Computed values

r2SCAN+D3(BJ) gives Au2CuPS4 (I-4) (remark: without LO-TO splitting) a highest optical phonon frequency at Γ of 453 cm-1.
r2SCAN meta-GGA predicts that rhombohedral PbSn (R-3m, no. 166) (under uniaxial strain of -3% in the [1-100] direction) (remark: without LO-TO splitting) has a highest optical phonon frequency at Γ of 163 cm-1.
r2SCAN meta-GGA gives rhombohedral ordered GaP0.6Sb0.4 (R3m, no. 160) (under uniaxial strain of +0.8% in the [11-20] direction) (remark: without LO-TO splitting) a highest optical phonon frequency at Γ of 364 cm-1.
HSE12 gives Ba2LaBiO6 (C2/m) (-3% uniaxial strain along [010]) (remark: without LO-TO splitting) a highest optical phonon frequency at Γ of 694 cm-1.
DFT (PBEsol) predicts that BaCrNiAs2 (I-4m2) (at 8 GPa) (remark: without LO-TO splitting) has a highest optical phonon frequency at Γ of 337 cm-1.
DFT (PBEsol) gives cubic MgYAuGa (F-43m, no. 216) (remark: without LO-TO splitting) a highest optical phonon frequency at Γ of 215 cm-1.
r2SCAN meta-GGA gives orthorhombic MgLaNO (Pmc21, no. 26) (remark: without LO-TO splitting) a highest optical phonon frequency at Γ of 539 cm-1.
HSE06 hybrid DFT gives orthorhombic Li2MgBr4 (Cmmm, no. 65) (+1.5% [100]/[001] shear strain) (remark: without LO-TO splitting) a highest optical phonon frequency at Γ of 335 cm-1.
MACE-MPA-0 (machine-learned potential) predicts that tetragonal Sr2Fe2OS2H2 (I4/mmm, no. 139) (constrained to the Sr2Fe2OS2F2 lattice) (remark: without LO-TO splitting) has a highest optical phonon frequency at Γ of 836 cm-1.
DFT (PBEsol) gives tetragonal TaAgPtPd (I-4m2, no. 119) (remark: without LO-TO splitting) a highest optical phonon frequency at Γ of 197 cm-1.
SevenNet-0 (machine-learned potential) predicts that cubic MnRuNiAl (F-43m, no. 216) (under uniaxial strain of +1.5% in the [001] direction) (remark: without LO-TO splitting) has a highest optical phonon frequency at Γ of 285 cm-1.
HSE06 hybrid DFT gives orthorhombic PdTe2 (Pnnm, no. 58) (constrained to the NiTe2 lattice) (remark: without LO-TO splitting) a highest optical phonon frequency at Γ of 202 cm-1.
HSE06 hybrid DFT gives WNi2 (Immm) (on the lattice of WPt2) (remark: without LO-TO splitting) a highest optical phonon frequency at Γ of 164 cm-1.
vdW-DF-cx gives CoI3 (R-3) (at 3 GPa) (remark: without LO-TO splitting) a highest optical phonon frequency at Γ of 250 cm-1.
DFT (PBEsol) predicts that tetragonal MgAl2Se4 (I-4, no. 82) (remark: without LO-TO splitting) has a highest optical phonon frequency at Γ of 371 cm-1.
vdW-DF2 predicts that cubic Cs3SO4F (P-43m, no. 215) (remark: without LO-TO splitting) has a highest optical phonon frequency at Γ of 931 cm-1.
DFT (PBEsol) predicts that tetragonal Rb2NbSeCl5 (I4mm, no. 107) (remark: without LO-TO splitting) has a highest optical phonon frequency at Γ of 338 cm-1.
As measured, SO2 (Aea2) has a highest zone-centre phonon of 1322 cm⁻¹ (infrared absorption). rVV10 gives SO2 (P212121) (remark: without LO-TO splitting) a highest optical phonon frequency at Γ of 1237 cm-1.
AM05 gives SrMg5 (P6/mmm) (remark: without LO-TO splitting) a highest optical phonon frequency at Γ of 289 cm-1.
DFT (PBEsol) gives cubic MgZrIrCu (F-43m, no. 216) (remark: without LO-TO splitting) a highest optical phonon frequency at Γ of 291 cm-1.
DFT (PBEsol) predicts that orthorhombic NiP (Cmcm, no. 63) (remark: without LO-TO splitting) has a highest optical phonon frequency at Γ of 310 cm-1.
MACE-MPA-0 (machine-learned potential) gives tetragonal TiTe (I41md, no. 109) (constrained to the HfTe lattice) (remark: without LO-TO splitting) a highest optical phonon frequency at Γ of 161 cm-1.
optPBE-vdW gives CsCl-type KH (+2.4% (001) biaxial strain) (remark: without LO-TO splitting) a highest optical phonon frequency at Γ of 366 cm-1.
optPBE-vdW predicts that monoclinic SnH4 (C2/c, no. 15) (under 3 GPa) (remark: without LO-TO splitting) has a highest optical phonon frequency at Γ of 1911 cm-1.